DFT results

C12H26Cl2N2O4Pd [P-1, triclinic] was studied in r2SCAN+rVV10, where its mean atomic volume equals 8.2 Å^3/atom. In experiments on C12H26Cl2N2O4Pd (P-1), the volume is 8.47 Å³/atom (100 K, diffraction).

AcMo2O8Rb [P4/nnc, tetragonal] was studied in DFT (r2SCAN), where its mean atomic volume equals 17.2 Å^3/atom.

Within r2SCAN+rVV10, C30H30Gd2N2O16 [P-1, triclinic] is found to have a mean atomic volume of 9.9 Å^3/atom.

Within DFT (r2SCAN), Mg2Rh3Al5 [C2/c] is found to have a mean atomic volume of 15.4 Å^3/atom.

BrCs2I5Pa [I4mm, tetragonal] was studied in r2SCAN+rVV10, where its mean atomic volume equals 45.1 Å^3/atom.

AuF11Pd2 [Ibam, orthorhombic] was studied in r2SCAN+rVV10, where its mean atomic volume equals 15.5 Å^3/atom.

Within DFT (r2SCAN), Mg5Pt3 [I4/mcm, tetragonal] is found to have a mean atomic volume of 17.4 Å^3/atom.

As2Ba2Zn [Cmc21, orthorhombic] was studied in r2SCAN+rVV10, where its mean atomic volume equals 31.6 Å^3/atom. When As2Ba2Zn (Ibam) is measured, the volume is 30.14 Å³/atom (200 K, diffraction).

Within DFT (r2SCAN), Ra2CaPuO6 [C2/m] is found to have a mean atomic volume of 16.7 Å^3/atom.

Within r2SCAN+U, LiMo6Cl13 [P-1] is found to have a mean atomic volume of 26.7 Å^3/atom.

BaEuSn [Pnma, orthorhombic] was studied in DFT (r2SCAN), where its mean atomic volume equals 39.8 Å^3/atom.

F6GeHg3O2 [P-3m1, trigonal] was studied in r2SCAN+rVV10, where its mean atomic volume equals 16.0 Å^3/atom.

Within DFT (r2SCAN), CuAgAu14 [Amm2] is found to have a mean atomic volume of 17.2 Å^3/atom.

Within DFT (r2SCAN), Co3Ga2V2 [R-3m, rhombohedral] is found to have a mean atomic volume of 12.8 Å^3/atom.

Within DFT (r2SCAN), C2GaPTi4 [P-6m2, hexagonal] is found to have a mean atomic volume of 13.1 Å^3/atom.

Within DFT (r2SCAN), La4IrAu [P21/m] is found to have a mean atomic volume of 30.6 Å^3/atom.

Within r2SCAN+rVV10, C10H12N2O2 [P21, monoclinic] is found to have a mean atomic volume of 8.4 Å^3/atom.

Within DFT (r2SCAN), B2IrRu [P-6m2, hexagonal] is found to have a mean atomic volume of 10.4 Å^3/atom.

AgCa2GaN [P21/m, monoclinic] was studied in DFT (r2SCAN), where its mean atomic volume equals 19.7 Å^3/atom.

Within DFT (r2SCAN), Al2CaZn3 [P6/mmm, hexagonal] is found to have a mean atomic volume of 17.8 Å^3/atom.

CeCl8Rb6 [Fm-3m, cubic] was studied in r2SCAN+U, where its mean atomic volume equals 39.3 Å^3/atom.

Within r2SCAN+U+rVV10, Cl9Cu2HgRb3 [P-3m1, trigonal] is found to have a mean atomic volume of 24.4 Å^3/atom.

Ga5Pt2Y4 [P2/m, monoclinic] was studied in DFT (r2SCAN), where its mean atomic volume equals 21.3 Å^3/atom.

MgPtZn4 [F-43m, cubic] was studied in DFT (r2SCAN), where its mean atomic volume equals 14.2 Å^3/atom.